HSE06 predicts that ordered MnSi0.5Ge0.5 [P2_1, no. 4] has a net spin moment of 1.2 Bohr magnetons per atom. When MnSi0.5Ge0.5 (alloy, B20 cubic chiral, P213) is measured, the saturation moment per atom is 0.5 μB (high-field magnetization).
r2SCAN+D4 predicts that Li2MgCuF6 [P4/mmm] has a net spin moment of 0.1 Bohr magnetons per atom.
WC predicts that Ga3CuNd [I4mm, no. 107] has a net spin moment of 0.7 Bohr magnetons per atom.
SCAN+rVV10 predicts that Ni2Co3 [R-3m, no. 166] has a net spin moment of 1.4 Bohr magnetons per atom. As measured, Co0.6Ni0.4 (alloy, Fm-3m) has a saturation moment per atom of 1.33 μB.
r²SCAN gives RuTiZrSr3O9 [Amm2, no. 38] a net spin moment of 0.1 Bohr magnetons per atom.
PBEsol predicts that TiErSi [P4/nmm, no. 129] (remark: doubtful: the cells may be in different spin or electronic states, so their differences needn't come from the stated change) has a net spin moment of 0.9 Bohr magnetons per atom.
PBEsol gives Ni8Co2Rh [C2/m, no. 12] a net spin moment of 0.8 Bohr magnetons per atom.
r²SCAN gives Au6PtCoMn [Cm, no. 8] a net spin moment of 0.7 Bohr magnetons per atom.
r2SCAN+SOC predicts that MnCo [P4/mmm] (remark: not the ground state; doubtful) has a net spin moment of 0.6 Bohr magnetons per atom.
HSE12s predicts that MnRaTeO6 [P312, no. 149] (pressurized to 6 GPa) has a net spin moment of 0.3 Bohr magnetons per atom.
B1WC gives VBaO3 [P2_1/m, no. 11] (in the SrVO3 lattice) a net spin moment of 0.2 Bohr magnetons per atom.
LDA gives CoIr3 [I4/mmm, no. 139] a net spin moment of 0.0 Bohr magnetons per atom.